Calculated properties

DFT (r2SCAN) predicts that Hf$_{2}$Mn$_{2}$Al$_{3}$ (P6/mmm) (remark: not the ground state) has a magnetic moment of 0.90 μB/atom.
DFT-PBEsol gives ErScO$_{2}$ (R$\bar{3}$m) a formation energy of -2.90 eV/atom.
hybrid DFT (HSE06) gives LaFeF$_{6}$ (Fm$\bar{3}$m) (biaxially strained by +1.6% in the (110) plane) a theoretical band gap of 5.18 eV.
PET-OMat-S+D3(BJ) (machine-learned potential) gives AlN (P4$_{2}$/mnm) (P = 3 GPa) a mean lattice thermal conductivity at 300 K of 227.9 W/(m K), a lattice thermal conductivity across the c axis at 300 K of 194.9 W/(m K), a lattice thermal conductivity along the c axis at 300 K of 293.8 W/(m K) and a mean lattice thermal conductivity at 300 K with a single isotope of each element of 228.2 W/(m K). In experiments on AlN (P63mc) at ambient pressure, the thermal conductivity is 170 W/(m K) (packaging material) and the thermal conductivity is 170 W/(m K) (packaging ceramic). In experiments on AlN (wurtzite, P63mc) at ambient pressure, the thermal conductivity is 180 W/(m K) (ceramic).
MACE-MPA-0+D3(BJ) (machine-learned potential) gives MgCdPt$_{2}$O$_{6}$ (R3) a volume of 11.4 Å³/atom.
hybrid DFT (HSE06) predicts that HfTiCu (P4/mmm) has a lowest optical phonon at the zone centre (negative if imaginary) of 68.65 cm⁻¹.
BEEF-vdW gives cubic Laves phase NbCr$_{2}$ (biaxially strained by +1.5% in the (001) plane) a density of states within about 0.2 eV of the Fermi level of 1.172 states/eV per atom, an energy relative to the unstrained cell of 4.011 meV/atom and a mean in-plane stress, positive in tension of 3.058 GPa.
hybrid DFT (HSE06) gives In$_{3}$AlNSb$_{3}$ (Amm2) a lowest optical phonon at the zone centre (negative if imaginary) of 39.13 cm⁻¹.
HSE12s+SOC predicts that Hf$_{2}$Zr$_{3}$In (P4/mmm) has a density of states within about 0.2 eV of the Fermi level of 0.949 states/eV per atom.
DFT-PBEsol gives CaCO$_{3}$ (R32) a volume of 12.3 Å³/atom. When CaCO3 (R-3c) is measured, the volume is 12.14 Å³/atom (diffraction).
AM05 gives Mn$_{3}$Pt$_{2}$ (P4/mmm) (under uniaxial strain of -1% in the [100] direction) (remark: not the ground state; doubtful) a density of states within about 0.2 eV of the Fermi level of 0.857 states/eV per atom, a spin polarisation near the Fermi level of 11.71 % and a largest spin moment on one atom of 3.610 μB.
DFT-PBEsol predicts that Hf3Te2Se (R32) has a lowest optical phonon at the zone centre (negative if imaginary) of 91.15 cm⁻¹.
DD-RSH-CAM gives AgAlC4N4 (P-43m) a theoretical band gap of 8.89 eV.
r2SCAN-L gives MgCdSnS$_{3}$ (P3m1) a formation energy of -0.88 eV/atom.
DFT (LDA) gives TlSe-type InGaTe2 (I4/mcm) (at 2 GPa) a volume of 26.6 Å³/atom.
PET-OMat-S+D3(BJ) (machine-learned potential) gives AgCdAlTe3 (Cm) (remark: without LO-TO splitting) a highest zone-center phonon of 331 cm-1.
DFT (LDA) predicts that TaN$_{2}$F$_{4}$ (P$\bar{1}$) (under uniaxial strain of -3% in the [001] direction) has a density of states within about 0.2 eV of the Fermi level of 0.662 states/eV per atom.
DFT (r2SCAN) gives Sn$_{2}$Zn$_{4}$SeTe$_{5}$ (P3m1) a formation energy of -0.26 eV/atom.
DFT (LDA) predicts that Ba2IrZnO6 (Fm-3m, cubic) (-1% (001) biaxial strain) (remark: not the ground state) has a theoretical band gap of 0.00 eV.
optB86b-vdW gives In$_{5}$P$_{3}$Sb$_{2}$ (R3m) (remark: doubtful: it includes the strain energy of another functional's geometry) a formation energy of -0.08 eV/atom.
r2SCAN+SOC predicts that Au2CrO2 (P-3m1) (+1% biaxial strain in the (0001) plane) (remark: doubtful: the k-mesh, or the interpolation on it, may be too coarse) has a magnetic moment of 0.54 μB/atom.
MS2 gives LaPdGaAl (R3m) a theoretical band gap of 0.00 eV.
hybrid DFT (HSE06) predicts that CrTiWN$_{3}$ (P3m1) has a lowest optical phonon at the zone centre (negative if imaginary) of 156.0 cm⁻¹.
DFT (r2SCAN) gives Rb$_{2}$Mg$_{3}$SiAs$_{4}$ (C222) a static dielectric constant of 11.9.